CaGe2O5 (P-1, #2) ((001) plane strained biaxially by -1.5%) was studied in rigid-ion Morse (force field) (remark: doubtful), where its energy relative to the unstrained cell equals 4.358 meV/atom and its mean in-plane stress, positive in tension equals -4.048 GPa.

the sodium lanthanum yttrium selenide Na2LaYSe4 (P2/m, #10) was studied in LDA, where its calculated smallest direct gap equals 1.903 eV.

Within HSE06, CaAu5Ga2 (Immm) (on the lattice of CaAu5Si2) is found to have a calculated band gap of 0.0 eV.

Within OFR2, intermetallic LaPtPdIn2 (P4/nmm, #129) (shear strain of +0.75% between the [110] and [001] directions) (remark: doubtful) is found to have a density of states within about 0.2 eV of the Fermi level of 0.679 states/eV per atom.

Within LDA, intermetallic USn (P4/mmm, #123) is found to have a net moment of 1.0 μB/atom.

L12 Pt3Fe (-0.8% [111] uniaxial strain) was studied in mBEEF (remark: not the ground state), where its volume equals 14 Å³/atom. In experiments on unstrained Pt3Fe (Pm-3m), the volume is 14.42 Å³/atom (diffraction).

Within HISS, intermetallic V6Cr5Tl (Immm, #71) is found to have a calculated band gap of 0.0 eV.

C12H14Ru (P212121, #19) was studied in HSE06+D3(BJ), where its lowest optical phonon at the zone centre (negative if imaginary) equals 24.30 cm⁻¹.